{"formula": "zinc-blende Sn0.5Ge0.5", "case": "biaxial ε∥ = +3%, (001) plane", "xc": "GFN1-xTB (tight binding)", "volume [Å^3/atom]": 28.8}
{"formula": "thorium titanate (ThTi2O6)", "sg": "C2/c", "xc": "PBEsol", "lowest ω_opt(Γ) (< 0 if imaginary) [cm-1]": 81.51, "average ε∞": 5.775, "static refractive index n(0) averaged over directions": 2.403}
{"formula": "KNbO3", "sg": "Pm-3m", "xc": "PBEsol", "heat of formation [eV per atom]": -2.64, "lab value": "KNbO3 (orthorhombic perovskite, Amm2): formation enthalpy = -1336 kJ/mol (powder, 298 K, oxide melt solution calorimetry with thermochemical cycle)"}
{"formula": "SrCaVO4", "sg": "I4mm", "xc": "PBE", "net spin moment [μB/atom]": 0.12}
{"formula": "W4S7Te", "sg": "Cm", "case": "+1.6% uniaxial strain along [100]", "xc": "PBE+D3(BJ)", "longest center-to-vertex distance in the Te coordination polyhedron [angstrom]": 2.719, "average transverse strain [%]": -0.329}
{"formula": "ordered Hf1.5Zr0.5N", "sg": "Amm2", "case": "+2.4% [001] uniaxial strain", "xc": "PBEsol", "volume [Å^3/atom]": 15.4}
{"formula": "TaNbC2", "sg": "P4/mmm", "xc": "PET-OMat-S (machine-learned potential)", "C44 [GPa]": 130.0}
{"formula": "PbSi5Ge6", "sg": "P3m1", "xc": "PET-MAD-S 1.6 (machine-learned potential)", "Voigt–Reuss–Hill shear modulus [GPa]": 38.90, "aggregate Young's modulus Y (VRH) [GPa]": 98.34, "C11 [GPa]": 125.7, "C12 [GPa]": 42.62, "C13 [GPa]": 37.85, "C33 [GPa]": 137.6}
{"formula": "Ag12Sn3Sb", "sg": "Pmm2", "case": "-0.8% [001] uniaxial strain", "xc": "PET-OMat-S (machine-learned potential)", "total energy per atom referenced to zero strain [meV/atom]": 0.132, "applied uniaxial stress (σ > 0 for tension) [GPa]": -0.264}
{"formula": "BAs", "case": "sheet", "xc": "revPBE+D3(BJ)", "computed direct band gap [eV]": 0.781}
{"formula": "Zintl phase sodium thallide", "xc": "PET-OMat-S (machine-learned potential)", "remark": "without LO-TO splitting", "highest phonon wavenumber at q = 0 (without LO–TO splitting) [cm-1]": 145}
{"formula": "GeSi7", "sg": "Cm", "case": "at 2 GPa", "xc": "PBEsol", "remark": "without LO-TO splitting", "highest phonon wavenumber at q = 0 (without LO–TO splitting) [cm-1]": 512}
{"formula": "Al4Te2SeS", "sg": "P3m1", "case": "biaxial ε∥ = +1.5%, (0001) plane", "xc": "PBE+D3(BJ)", "total energy per atom referenced to zero strain [meV/atom]": 3.476, "mean in-plane stress σ∥ (positive = tensile) [GPa]": 1.396}
{"formula": "MgSn3O4", "sg": "P4mm", "xc": "PBE+D3(BJ)", "volume [Å^3/atom]": 17.3}
{"formula": "SrYGaO4", "sg": "I4mm", "xc": "PBE", "mass per unit volume [g/cm3]": 5.720, "average nearest-neighbor distance [angstrom]": 2.076, "a [angstrom]": 3.836, "cell length c [angstrom]": 12.24, "avg. 1NN shell distance (Sr site) [angstrom]": 2.321}
{"formula": "Ga3AlSb2As2", "sg": "Cm", "xc": "SevenNet-0 (machine-learned potential)", "remark": "without LO-TO splitting", "highest phonon wavenumber at q = 0 (without LO–TO splitting) [cm-1]": 286}
{"formula": "zinc telluride (ZnTe)", "case": "biaxial ε∥ = -1.2%, (001) plane", "xc": "BLYP+D3", "total energy per atom referenced to zero strain [meV/atom]": 1.338, "mean in-plane stress σ∥ (positive = tensile) [GPa]": -0.671}
{"formula": "Ti3PdSi4", "sg": "Pm", "case": "biaxial ε∥ = -1%, (001) plane", "xc": "PET-MAD-S 1.6 (machine-learned potential)", "volume [Å^3/atom]": 14.8}
{"formula": "CuAu-ordered Ga0.5Al0.5N", "case": "-2% [001] uniaxial strain", "xc": "PBEsol", "volume [Å^3/atom]": 10.9}
{"formula": "MgLa2Ni2", "sg": "P4/mbm", "xc": "PBEsol", "a [angstrom]": 7.490, "cell length c [angstrom]": 3.862, "mass per unit volume [g/cm3]": 6.430, "average nearest-neighbor distance [angstrom]": 2.795, "smallest first-neighbour distance of lanthanum [angstrom]": 2.920, "longest center-to-vertex distance in the La coordination polyhedron [angstrom]": 2.948, "lab value": "a = 7.654 Å (Mo2FeB2 type)"}
{"formula": "MgGa2SiO6", "sg": "P-6m2", "xc": "PBE", "a [angstrom]": 3.186, "cell length c [angstrom]": 11.88, "mass per unit volume [g/cm3]": 4.576, "average nearest-neighbor distance [angstrom]": 1.835, "smallest first-neighbour distance of gallium [angstrom]": 1.947, "longest center-to-vertex distance in the Ga coordination polyhedron [angstrom]": 1.947}
{"formula": "ordered Mg0.2Zn0.8O", "sg": "R3m", "case": "biaxial ε∥ = +3%, (0001) plane", "xc": "PBE", "a [angstrom]": 3.370, "cell length c [angstrom]": 39.09, "mass per unit volume [g/cm3]": 4.740, "average nearest-neighbor distance [angstrom]": 2.011, "smallest first-neighbour distance of magnesium [angstrom]": 2.001, "longest center-to-vertex distance in the Mg coordination polyhedron [angstrom]": 2.025}
{"formula": "zinc pyroarsenate (Zn2As2O7)", "sg": "C2/m", "case": "under biaxial strain of +2.4% in the (010) plane, other dimensions fixed", "xc": "PBE+D3(BJ)", "directional harmonic mean hole mass ⟨1/mh*⟩⁻¹ [m_0]": 1.843}
{"formula": "Mn2CoAgSb2", "sg": "R3m", "xc": "PBE", "density of states within about 0.2 eV of the Fermi energy [states/eV per atom]": 0.328, "spin polarisation near the Fermi level [%]": 73.79, "maximum site-projected spin moment [μB]": 3.739}
{"formula": "fluorite-type purple plague", "xc": "optB88-vdW", "density of states within about 0.2 eV of the Fermi energy [states/eV per atom]": 0.311, "mean magnitude of the group velocity on the Fermi surface [10⁵ m/s]": 11.04}
{"formula": "ordered Sn0.125Ge0.125Si0.75", "sg": "Amm2", "case": "+1.6% [010] uniaxial strain", "xc": "r²SCAN", "total energy per atom referenced to zero strain [meV/atom]": 2.551, "applied uniaxial stress (σ > 0 for tension) [GPa]": 2.325}
{"formula": "MgMn4O9", "sg": "P4/n", "xc": "PBE+U", "heat of formation [eV per atom]": -1.75}
{"formula": "Sr3ZnVO6", "sg": "Cc", "xc": "r²SCAN", "computed band gap on the k-point mesh, which may exceed the true gap (0 if below 0.1 eV) [eV]": 0.76}
{"formula": "PbCd5S2Se4", "sg": "Cm", "case": "-0.75% uniaxial strain along [010]", "xc": "r²SCAN", "computed band gap Eg [eV]": 1.12}
{"formula": "HfGe3Si2N8", "sg": "Pm", "xc": "PBEsol", "computed band gap Eg [eV]": 2.19}
{"formula": "TaMo", "sg": "Pm-3m", "xc": "PBE", "mass per unit volume [g/cm3]": 13.65, "average nearest-neighbor distance [angstrom]": 2.797, "a [angstrom]": 3.229, "Ta-site bond length averaged over the 8 nearest neighbours [angstrom]": 2.797}
{"formula": "tin carbide (SnC)", "sg": "P6_3mc", "xc": "PBE", "volume [Å^3/atom]": 16.4}